NiC2N2SeS in Cm, spins 120° spiral by HSE06 hybrid DFT (remark: doubtful) => relative energy E$_{rel}$ (ferromagnetic start = 0) 15.69 meV per Ni atom
Sr$_3$As$_2$O$_4$Te$_2$ in R$\bar{3}$m, No. 166 by rVV10 => E$_f$ -1.71 eV per atom
Fe2Pd7 in Fmmm, spins alternating (100) planes by r2SCAN meta-GGA => density of electronic states g(E) within roughly 0.4 eV on either side of the Fermi level 0.763 states/eV per atom, largest local magnetic moment (spin contribution) 3.495 μB
InGa$_3$PBi$_3$ in Pmm2, No. 25 by TM (remark: doubtful: it includes the strain energy of another functional's geometry) => E$_f$ 0.08 eV per atom
magnesium germanium phosphide (MgGeP$_2$) in Fdd2, No. 43 by evGW0@r2SCAN => calculated VBM–CBM gap 2.19 eV; vs expt.: MgGeP2 (sphalerite, F-43m): band gap = 2.0 eV
TiCuAgF$_8$ in P3m1, No. 156, under 16 GPa pressure by MACE-MPA-0 (machine-learned potential) => average volume per atom 11.8 A^3/atom
Mn2Pt3Ni3 in P1 by DFT (PBEsol) => average volume per atom 12.7 A^3/atom
Ta$_4$Ru$_5$Ag in C2/m, No. 12 by HSE06 hybrid DFT => density of electronic states g(E) within roughly 0.2 eV on either side of the Fermi level 0.381 states/eV per atom
Mn$_4$Fe$_4$Co in I4/mmm, No. 139 by DFT (PBEsol) => net spin moment 1.56 μB/atom
rhenium triboride (ReB$_3$) in R$\bar{3}$m, No. 166 by DFT (PBEsol) => average volume per atom 9.0 A^3/atom
ordered In$_{0.4}$Ga$_{0.6}$As in Cm, No. 8 by PET-OMat-S (machine-learned potential) => lowest ω$_{opt}$(Γ) (< 0 if imaginary) 46.91 1/cm
TlInF$_2$ in Amm2, No. 38 by PET-MAD-S 1.6 (machine-learned potential) => average volume per atom 21.0 A^3/atom
ZnHfO$_3$ in R3c, No. 161 by r2SCAN0 => calculated lowest direct band-gap energy E$_{dir}$ 6.655 eV
La$_2$AlSi in Amm2, No. 38, (010) plane strained biaxially by -3% by DFT (PBEsol) => average volume per atom 25.3 A^3/atom
Y2CoNi4Si3 in P-4m2, -1% uniaxial strain along [100] by r2SCAN meta-GGA => average volume per atom 14.6 A^3/atom
C7H6As2 in P21, on the lattice of C7H6P2 by DSH => calculated lowest direct band-gap energy E$_{dir}$ 3.600 eV
ReRu$_2$Sb in Fm$\bar{3}$m, No. 225, at the lattice parameters of MnRu$_2$Sb by DFT-LDA => density of electronic states g(E) within roughly 0.2 eV on either side of the Fermi level 2.014 states/eV per atom, average band velocity magnitude at E$_F$ 2.244 10⁵ m/s, spin polarisation in the vicinity of the Fermi level -0.84 %, largest local magnetic moment (spin contribution) 0.125 μB
TaSn$_2$ in P6$_4$22, No. 181 by DFT-LDA (remark: doubtful: it includes the strain energy of another functional's geometry) => E$_f$ 0.01 eV per atom
Rb$_3$ClBr$_2$ in P$\bar{3}$m1, No. 164 by DFT (PBEsol) => E$_f$ -1.90 eV per atom
B20 manganese monosilicide in P2$_1$3, No. 198 by DFT-LDA (remark: doubtful) => average volume per atom 10.9 A^3/atom; vs expt.: volume = 11.82 Å³/atom (diffraction)
neptunium monosulfide (NpS) in Fm$\bar{3}$m, No. 225 by PET-OMat-S (machine-learned potential) => bulk modulus K 84 GPa
ordered Ga$_{0.625}$Al$_{0.375}$Sb$_{0.75}$As$_{0.25}$ in Cm, No. 8 by rSCAN (remark: doubtful: it includes the strain energy of another functional's geometry) => E$_f$ -0.32 eV per atom
ordered Ga$_{0.625}$Al$_{0.375}$Se$_{0.625}$S$_{0.375}$ in P3m1, No. 156, under 4.5 GPa pressure by r2SCAN+D3(BJ) => hole eff. mass (directional harmonic avg.) 0.433 m0
W$_2$RuPd$_2$Si$_4$ in P3m1, No. 156, at the lattice parameters of W$_2$RuNi$_2$Si$_4$ by DFT (PBEsol) => elastic modulus C$_{33}$ 379.7 GPa, elastic modulus C$_{44}$ 56.75 GPa, Hill-averaged Poisson ratio 0.413, polycrystalline longitudinal sound velocity 6.023 km/s, transverse sound velocity v$_t$ of the polycrystalline aggregate 2.318 km/s, elastic Debye temperature θ$_D$ 320.3 K